First-principles data

Task: estimate the DFT-PBEsol result for α-quartz SiO2 in P3_121, #152 (+3% biaxial strain in the (0001) plane).
Answer: volume 13.6 Å³/atom
In experiments on unstrained SiO2 (P3221), the volume is 12.56 Å³/atom (298 K, diffraction).